orthorhombic VRh (Cmmm), +1.6% [001] uniaxial strain
functional: HSE
D(E) averaged from about 0.2 eV below to about 0.2 eV above E_F: 0.212 states/eV per atom
mean Fermi velocity ⟨v_F⟩: 4.381 10⁵ m/s
strain energy E_s: 3.685 meV atom⁻¹
tension-positive uniaxial stress: 5.576 GPa

rhombohedral NbIr3Si4 (R3)
functional: optB88-vdW
D(E) averaged from about 0.2 eV below to about 0.2 eV above E_F: 0.425 states/eV per atom

orthorhombic ReTiB2 (Amm2)
functional: r²SCAN
D(E) averaged from about 0.2 eV below to about 0.2 eV above E_F: 0.405 states/eV per atom
mean Fermi velocity ⟨v_F⟩: 4.912 10⁵ m/s

orthorhombic ordered ScP0.25As0.75 (Cmmm), +3% [010] uniaxial strain
functional: AM05
D(E) averaged from about 0.2 eV below to about 0.2 eV above E_F: 0.132 states/eV per atom

1T-NbSe2 (P-3m1), +1.8% shear strain between [11-20] and [0001]
functional: DFT-LDA
D(E) averaged from about 0.2 eV below to about 0.2 eV above E_F: 0.640 states/eV per atom
mean Fermi velocity ⟨v_F⟩: 4.341 10⁵ m/s

orthorhombic Mo2Ru3Ag2Rh (Amm2)
functional: WC
D(E) averaged from about 0.2 eV below to about 0.2 eV above E_F: 0.732 states/eV per atom

tetragonal Ni4BC (P4/mmm), constrained to the Ag4BC lattice
functional: OFR2
D(E) averaged from about 0.2 eV below to about 0.2 eV above E_F: 0.537 states/eV per atom

orthorhombic Mo2CSi (Imm2)
functional: vdW-DF2
remark: doubtful: the cells may differ in a second way, such as a distortion that only some of them made, so their differences needn't come from the stated change
D(E) averaged from about 0.2 eV below to about 0.2 eV above E_F: 0.629 states/eV per atom
mean Fermi velocity ⟨v_F⟩: 3.572 10⁵ m/s

Ti3Mg2 (R-3m), -1.6% biaxial strain in the (0001) plane
functional: r²SCAN
D(E) averaged from about 0.2 eV below to about 0.2 eV above E_F: 0.999 states/eV per atom
near-E_F spin polarization: -2.86 %
maximum site-projected spin moment: 1.040 Bohr magnetons
strain energy E_s: 4.633 meV atom⁻¹
⟨σ_∥⟩ (tension positive): -2.512 GPa

trigonal SrOsIrSe6 (P312)
functional: HSE
D(E) averaged from about 0.2 eV below to about 0.2 eV above E_F: 0.329 states/eV per atom
Voigt–Reuss–Hill shear modulus: 37.65 GPa
Hill-averaged Young's modulus: 98.45 GPa
C11: 155.9 GPa
C12: 84.31 GPa
C13: 57.08 GPa

tetragonal Ti2Bi (I4/mmm)
functional: WC
D(E) averaged from about 0.2 eV below to about 0.2 eV above E_F: 1.226 states/eV per atom

cubic ZrN, +3% (111) biaxial strain, out-of-plane dimension fixed
functional: TM
D(E) averaged from about 0.2 eV below to about 0.2 eV above E_F: 0.354 states/eV per atom
mean Fermi velocity ⟨v_F⟩: 9.517 10⁵ m/s
direction-averaged ω_p: 8.306 eV
intraband plasma energy for polarisation parallel to the basal plane: 8.293 eV
c-axis Drude plasma frequency: 8.331 eV
(ρλ)_avg over directions: 7.023 10⁻¹⁶ Ω m²
experiment: ZrN (Fm-3m): plasma energy 8.07 eV (at room temperature, by spectroscopic ellipsometry, on an epitaxial film), plasma energy 8.08 eV (film, Drude-Lorentz fit to a published dielectric function), plasma energy 7.66 eV (film, 295 K, Drude-Lorentz fit to published optical spectra)